Within LDA, Sn substituting for Ti in TiMnTe4 (P-3m1) (1 in 4) is found to have a mean density of states in a window of roughly ±0.4 eV centred on E$_F$ of 0.720 states/eV per atom, a spin polarization near the Fermi level of -24.21 % and a highest spin moment of any atom of 2.998 μ_B.
The (110) face of Sc-Au-Ag compound ScAuAg (I4mm, #107) (film 9.9 angstroms in thickness) was studied in HSE06, where its mean density of states in a window of roughly ±0.2 eV centred on E$_F$ equals 0.478 states/eV per atom.
Within PET-OMat-S (machine-learned potential), Zn$_6$HgMgS$_4$Se$_4$ (Fmm2, #42) is found to have a polycrystalline shear wave velocity of 2.312 km s⁻¹ and a Debye temperature Θ$_D$ from the average sound velocity of 270.6 K.
orthorhombic perovskite UNaO$_3$ was studied in HSE06, where its calculated occupied-unoccupied gap equals 3.424 eV and its highest spin moment of any atom equals 0.871 μ_B. In experiments on UNaO3 (Pnma), the ordered moment is 0.2 μB (for U, low-temperature neutron powder diffraction).
A substitutional vanadium impurity at the germanium site in orthorhombic MgGeN$_2$ (substitution level 1/8) was studied in r2SCAN, where its net spin magnetic moment per cell equals 1 μ_B and its highest spin moment of any atom equals 0.805 μ_B.
Within SevenNet-0+D3(BJ) (machine-learned potential), As substituting for Bi in Cs2LiBi (Cmcm) (1 in 8) is found to have a substitutional energy of 0.04 eV.
Within PET-OMat-S (machine-learned potential), HfSe (hafnium selenide) (I4$_1$md, #109) is found to have a cell volume per atom of 19.5 A^3/atom.
The (010) face of Mn-Rh-Al compound MnRh$_6$Al$_5$ (Cmmm, #65) (film 6.3 angstroms in thickness) was studied in r2SCAN, where its magnetic moment equals 0.44 μB/atom.
YCuMo$_2$O$_8$ (yttrium copper molybdenum oxide) (P$\bar{1}$, #2) was studied in evGW0@r2SCAN, where its refractive index at 193 nm equals 1.954 and its extinction coefficient at 193 nm equals 1.412.
The (11-20) surface of PtFeO2 (R-3m) (4.2 Å film) was studied in PBEsol (remark: doubtful), where its work function equals 4.61 eV.
Within r2SCAN+rVV10, a substitutional cadmium impurity at the aluminum site (next to 6 Al, 2 Nb and 4 Ti) in Ti-Nb-Al compound Ti$_4$NbAl$_5$ (Cm, #8) (substitution level 1/15) is found to have a mean density of states in a window of roughly ±0.4 eV centred on E$_F$ of 0.712 states/eV per atom.
A substitutional cadmium impurity at the tin site (9-fold site) in Ba-In-Sn compound Ba$_3$In$_2$Sn$_3$ (Cmcm, #63) (16.7% Cd-doped) was studied in r2SCAN+SOC, where its mean density of states in a window of roughly ±0.4 eV centred on E$_F$ equals 0.390 states/eV per atom.